DFT results

Task: estimate the r2SCAN result for orthorhombic PrRhS$_3$ (Cmcm).
Answer: mass density 5.89 g/cm³ and ΔE vs. competing phases 51 meV atom⁻¹

Q: What does HSE06 give for cubic LuNiAs (F-43m)?
A: The computed smallest direct gap is 1.43 eV and the computed E$_g$^SOC is 0.67 eV.

Q: What does r2SCAN give for Ag5Ga4Te9 (C2)?
A: The bulk modulus B is 46 GPa.

Task: estimate the r2SCAN result for the (010) surface of Ga(OH)2F (P21/c).
Answer: E$_{surf}$ 0.70 J m-2

Task: estimate the PBEsol result for cubic Hf$_2$SiN$_4$ (Fd-3m).
Answer: computed bandgap 0.00 eV

Q: What does r2SCAN give for monoclinic K$_8$HfMo$_6$O$_{24}$ (P2$_1$/c)?
A: The volume is 17.7 Å³ per atom.
Experiment gives it a volume of 17.63 Å³/atom (diffraction).

Q: What does r2SCAN give for rhombohedral YAl$_3$C$_3$ (R3m)?
A: The volume is 12.5 Å³ per atom.

Q: What does r2SCAN+rVV10 give for KTmZrSe4 (P2/c) (remark: 4f moments left out)?
A: The total magnetic moment per atom is 0.00 μB per atom.

Task: estimate the HSE06 result for orthorhombic NaTaO$_3$ (Pnma).
Answer: total magnetic moment per atom 0.00 μB per atom

Task: estimate the r2SCAN result for the (11-22) surface of YHf2 (P6/mmm).
Answer: WF 3.49 eV

Q: What does r2SCAN give for the (20-1) surface plane of monoclinic LiAl$_{16}$Te$_8$S$_{16}$ (Cm)?
A: The E$_{surf}$ is 0.46 J m-2.

Q: What does HSE06 give for monoclinic Ba$_2$Sr$_3$O(O$_2$)$_4$ (C2/m)?
A: The computed bandgap is 4.27 eV.